First-principles data

Q: What does HSE06 give for NiO (Fm-3m) (temperature: 300)?
A: The four-phonon scattering rate normalized to the total rate for heat-carrying phonons at room temperature (BTE at the HSE06 level) is 9.6 %, the phonon MFP at 50% of cumulative κL at room temperature from the HSE06 Boltzmann transport equation is 165.6 nm and the κL enhancement of the isotopically pure crystal over natural abundance at room temperature in HSE06 is 3.5 %.

Q: What does r²SCAN give for Ti3TaO8 (P-4m2)?
A: The smallest principal value of ħω_p is 0.08 eV, the intermediate-to-maximum principal plasma frequency ratio is 1, the solar absorptance of a flat surface is 79 %, the luminous transmittance in daylight (10 nm film) is 93 %, the negative of the ratio of the real to the imaginary part of the permittivity at 633 nm is 0.00 and the R(633 nm) is 10 %.

Task: estimate the HSE06 result for beryllium silicate (Pc).
Answer: theoretical smallest direct gap 7.98 eV
Experimentally, Be2SiO4 (R-3) has a band gap of 8.5 eV (single crystal, 300 K, estimate from VUV reflection and luminescence excitation spectra).

Task: estimate the r²SCAN+rVV10 result for the Al5AsP4(530) surface (Cmc2_1).
Answer: surface energy γ 1.0 J/m²

Q: What does HSE06 give for Cu3In2GaO6 (C2/m) (temperature: 300, grain: 50)?
A: The lattice thermal conductivity (LTC) along the highest-LTC direction, HSE06-BTE, 300 K is 35.42 W m⁻¹ K⁻¹, the orientation-averaged phonon thermal conductivity at room temperature excluding phonon-isotope scattering (BTE with the HSE06 hybrid functional) is 22.69 W m⁻¹ K⁻¹, the four-phonon scattering rate normalized to the total rate for heat-carrying phonons at room temperature (BTE at the HSE06 level) is 9.1 %, the phonon MFP at 50% of cumulative κL at room temperature from the HSE06 Boltzmann transport equation is 233.0 nm, the HSE06 lattice thermal conductivity in the a direction at room temperature from the phonon BTE is 15.89 W m⁻¹ K⁻¹ and the b-axis lattice thermal conductivity at room temperature (HSE06, phonon BTE) is 15.84 W m⁻¹ K⁻¹.

Q: What does HSE06 give for Ag2ZnSiTe4 (I-42m)?
A: The mean atomic volume is 30 Å3/atom.

Task: estimate the r²SCAN result for silver niobium oxide (R-3).
Answer: bulk modulus B0 108 GPa

Q: What does PBEsol give for PdHgAs (I4/mmm)?
A: The net magnetic moment μ is 0.0 μB/atom.

Q: What does r²SCAN give for Li4SiB2 (P-6m2)?
A: The net magnetic moment μ is 0.0 μB/atom.

Q: What does r²SCAN+rVV10 give for SbB3N3 (P-3)?
A: The mass density is 3.36 g/cm3, the E_hull (compound itself excluded from the hull) is 31 meV per atom and the cohesive energy of the solid is 6.33 eV per atom.

Q: What does r²SCAN give for the Co3Be4B2(10-10) surface (P-62m) (spin-unpolarized)?
A: The surface energy γ is 2.5 J/m².

Q: What does a learned potential, quasi-harmonic to first order, on a structure that the potential relaxed and DFT didn't give for Cu4Mn13Al11Te32 (P-4)?
A: The axial thermal expansivity (1/c)(dc/dT) at room temperature from an ML potential is 1.5 ppm/°C.

Task: estimate the r²SCAN+U result for WBO3 (C2/c).
Answer: formation energy from the elements -2.1 eV per atom

Q: What does r²SCAN give for the In3AlO6(12-32) surface (R-3)?
A: The surface energy γ is 1.5 J/m².

Q: What does an independent-particle absorption spectrum (r²SCAN+rVV10, shifted to HSE06's gap) give for KTaSeS (P6_3mc)?
A: The theoretical absorption onset relative to the band gap is 0.51 eV, the refractive-index anisotropy at 589 nm is 0.494 and the real refractive index (589 nm) is 4.10.

Task: estimate the r²SCAN result for tantalum monocarbide (R-3m).
Answer: mean atomic volume 11 Å3/atom
Experimentally, TaC (Fm-3m) has a volume of 11.04 Å³/atom (diffraction).

Q: What does r²SCAN give for GaAl3As4 (P-4m2)?
A: The bulk modulus B0 is 75 GPa.

Q: What does r²SCAN+U give for Ba2ZnMoO6 (Fm-3m) (temperature: 300)?
A: The lattice thermal conductivity along the most conductive direction at room temperature (BTE, r2SCAN+U) is 4.29 W m⁻¹ K⁻¹, the orientation-averaged κph at room temperature with all elements monoisotopic (Boltzmann transport, r2SCAN with a Hubbard U correction) is 4.34 W m⁻¹ K⁻¹, the four-phonon contribution to the total scattering rate of heat-carrying phonons at room temperature (BTE, r2SCAN+U) is 12.4 %, the thermal-conductivity-weighted median phonon mean free path Λ50 at room temperature (Boltzmann transport, r2SCAN with Hubbard U) is 11.2 nm, the a-axis lattice thermal conductivity κ_lat at room temperature (r2SCAN+U, phonon BTE) is 4.29 W m⁻¹ K⁻¹ and the lattice contribution to the thermal conductivity along b at room temperature (Peierls–Boltzmann equation, r2SCAN with a Hubbard U correction) is 4.29 W m⁻¹ K⁻¹.

Q: What does r²SCAN give for MgSn3 (Pm-3m)?
A: The net magnetic moment μ is 0.0 μB/atom.

Q: What does HSE06, of the electrons alone, at long wavelengths give for lutetium tantalate (I4_1md)?
A: The birefringence δ is 0.062 and the refractive index is 2.045.

Q: What does HSE06 give for CuGe2O5 (Pmma)?
A: The theoretical E_gap is 4.3 eV.

Q: What does r²SCANh give for LiNb(BO3)2 (R-3)?
A: The net magnetic moment μ is 0.0 μB/atom.

Task: estimate the ensemble Monte Carlo (on r²SCAN's valleys corrected by HSE06, with an input set by hand) result for CsSi3As3 (Pmn2_1) (bands: hse06, direction: fastest, kelvin: 300, field: 100, length: 50, alpha: 0.89) (remark: with an input chosen by hand, with couplings borrowed from higher states).
Answer: peak drift velocity vp of electrons 1.13 10⁷ cm/s, field E at which electron vd reaches 90% of v_max 39 kV/cm, average electron velocity over the first 50 nm at 100 kV/cm 1.55 10⁷ cm/s and MC-simulated electron mobility μn along the applied field 430 cm² V⁻¹ s⁻¹

Task: estimate the AMSET without the carriers' screening of phonons (r²SCAN's bands fitted to HSE06's, with spin-orbit coupling) result for Cu2CdSiTe2S2 (C2).
Answer: AMSET carrier mobility at an n-type doping level of 10¹⁹ cm⁻³ and T = 600 K 119 cm² V⁻¹ s⁻¹